Calculated properties

HfNi7As2 (I4/mmm), neutral vacancy on the Ni sublattice (4-fold site), vs. pure elements, 50 atoms/cell / HSE06 (remark: doubtful: it includes the strain energy of another functional's geometry) / ΔE_f 0.09 eV
Pt3Cu4(100) surface (C2/m), film 15.6 angstroms in thickness / r2SCAN / work function 4.84 eV
4H-SiC, Cl on the C site (site 1 of 2), sublattice concentration 1/16 / HSE06 / computed largest eigenvalue gap in the neighborhood of the Fermi level 1.847 eV / computed HOMO-LUMO energy gap ΔE_HL 0.000 eV; vs expt.: undoped SiC (4H, P63mc): band gap 3.23 eV (300 K)
Ag2GeS3 (Imm2) / PBEsol / mean atomic volume 21.6 A^3/atom; vs expt.: Ag2GeS3 (Cmc21): volume 22.06 Å³/atom (diffraction)
HfMo2N3 (P6322) / PBEsol / incompressibility 334 GPa
SrPuO4 (R-3m), N on the O site (4-fold site), sublattice concentration 1/16 / r2SCAN (remark: doubtful) / spin polarisation near the Fermi level 98.74 %
Fe3Pt(0001) surface (R-3m), film 5.2 angstroms in thickness / HSE06 / DOS within ~0.2 eV of E_F 0.355 states/eV per atom / spin polarisation near the Fermi level -29.84 % / maximum spin magnetic moment on a single atom 3.247 μB
Zr3IrN (Cmcm), Hf on the Zr site (15-fold site), sublattice concentration 1/18 / r2SCAN+SOC (remark: doubtful: it includes the strain energy of another functional's geometry) / ΔE_sub -0.07 eV
CuAu-ordered CuInS2 (P-4m2), Sb substituting for In, 1 in 8 / HISS / computed largest eigenvalue gap in the neighborhood of the Fermi level 1.740 eV / computed HOMO-LUMO energy gap ΔE_HL 1.740 eV; vs expt.: undoped CuInS2 (I-42d): band gap 1.53 eV (bulk)
BaPdAg2Ga4 (R-3m), Li on the Pd site, sublattice concentration 1/4 / PBEsol / DOS within ~0.4 eV of E_F 0.405 states/eV per atom
Au4InSnSb2 (I4/mmm) / PBEsol (remark: doubtful) / DOS within ~0.2 eV of E_F 0.504 states/eV per atom
Hf3VN4 (R-3m), W on the Hf site (site 1 of 3), 5.56% W substitution / r2SCAN / lattice parameter a 3.162 Å / length of lattice vector c 60.31 Å / average distance from the impurity site to the 6 nearest atoms 2.274 Å / relative change in volume per atom -0.483 %
Sc6Ru5Ag (Immm), (001) surface, 13.5 Å film / r2SCAN / computed E_gap 0.00 eV
Ag4Hg2SiGeS6Te2 (Pm) / OFR2 (remark: doubtful: it includes the strain energy of another functional's geometry) / E_f -0.25 eV per atom
FeRhNi2 (I4/mmm), (100) surface, 3.6 Å film / HSE06 (remark: doubtful: it includes the strain energy of another functional's geometry) / surface energy 2.02 J/m2
Bi2O2Se (I4/mmm), Te on the Se site, 12.5% Te substitution / HSE06 / computed largest eigenvalue gap in the neighborhood of the Fermi level 0.872 eV / computed HOMO-LUMO energy gap ΔE_HL 0.872 eV
RhCo2Al4 (R-3m), neutral native Al interstitial, vs. pure elements, 28 atoms/cell / PET-OMat-S (machine-learned potential) / ΔE_f -0.55 eV
Zr2Rh2In(100) surface (P4/mbm), film 3.7 angstroms in thickness / optB88-vdW / work function 3.27 eV
Nb2IrPd(110) surface (P4/mmm), film 7.9 angstroms in thickness / rev-vdW-DF2 / work function 4.42 eV
ScInS3, neutral vacancy on the Sc sublattice in a sheet, 20 atoms/cell / HSE12 (remark: doubtful: the cell, or its vacuum, may be too small for this result) / computed largest eigenvalue gap in the neighborhood of the Fermi level 2.073 eV / computed HOMO-LUMO energy gap ΔE_HL 2.073 eV / maximum spin magnetic moment on a single atom 0.390 μB
Ge2SSe (Cm), neutral vacancy on the S sublattice (site 3 of 4), vs. pure elements, 48 atoms/cell / PBEsol / ΔE_f 2.37 eV
SrCaIr2Si2 (P4mm), neutral vacancy on the Ir sublattice, 24 atoms/cell / r2SCAN / average outward relaxation of the first-neighbor shell around the defect -0.189 Å / largest atomic shift in the host crystal 0.233 Å
KCuSe(11-20) surface (P63/mmc), film 8.2 angstroms in thickness / HSE12s / computed lowest direct band-gap energy E_dir 2.532 eV
Sc4Pt2PdAg (R-3m), Hf on the Sc site (8-fold site), sublattice concentration 1/16 / r2SCAN+SOC (remark: doubtful: it includes the strain energy of another functional's geometry) / ΔE_sub 0.60 eV